Simulation summary

compound & space group & case & method & atomic volume [Å3/atom] & experiment \\
\hline
Pd2Ni & I4/mmm & +2% uniaxial strain along [001] & DFT-HSE06 & 14.1 & - \\
Ga2BN2P & Imm2 & - & DFT-PBEsol & 11.5 & - \\
A15 Zr3Sn & Pm-3n & - & PET-OMAD-S (machine-learned potential) & 21.5 & volume = 22.31 Å³/atom (diffraction) \\
SiGe4C & P3m1 & at 6 GPa & DFT-HSE06 & 17.6 & - \\
Hf2TiSiO8 & I-4m2 & - & DFT-r2SCAN & 11.5 & - \\
ordered Sn0.6Ge0.4 & Imm2 & at 0.5 GPa & PET-OMat-S (machine-learned potential) & 31.0 & - \\
ZrTiNbN3 & Imm2 & - & DFT-HSE06 & 10.6 & - \\
Sb3AlNAs3 & Cm & - & DFT (LDA) & 23.7 & - \\
Co4N & Pm-3m & +1.5% biaxial strain in the (111) plane & DFT-PBEsol & 10.0 & - \\
RhAgCu4 & F-43m & - & optB86b-vdW & 13.0 & - \\
TaNb3AsBi3 & Pmm2 & -1.2% uniaxial strain along [010] & HISS & 21.0 & - \\
CdZn3S3Te & P3m1 & +0.75% uniaxial strain along [1-100] & Stillinger-Weber (force field) & 23.4 & - \\
CaAgI2Br & C2 & - & r²SCAN+D3(BJ) & 33.1 & - \\
Al3P2As & Imm2 & - & DFT-PBEsol & 21.3 & - \\
TiMoCN & Pmm2 & - & TM & 10.2 & - \\
Ta2MoPt & Fm-3m & - & DFT-HSE06 & 16.5 & - \\
Ba2Sr2P2O & I4/mmm & - & DFT-PBEsol & 27.5 & - \\
Ag2HgSiS3Se & Cm & - & SevenNet-0 (machine-learned potential) & 24.0 & - \\
RbLiZnS2 & C2/c & - & OFR2 & 21.7 & - \\
KZnSb & F-43m & - & DFT-HSE06 & 28.1 & KZnSb (P63/mmc): volume = 31.24 Å³/atom (diffraction) \\
Au2CuSbSe4 & I-42m & at 2 GPa & r²SCAN+SOC & 24.7 & - \\
Sr2NiCuSb2 & P-6m2 & - & DFT-PBEsol & 24.9 & - \\
AgMg5 & P-62m & - & MACE-MPA-0 (machine-learned potential) & 21.1 & - \\
ordered K0.2Na0.8F & R-3m & - & r²SCAN+SOC & 13.3 & - \\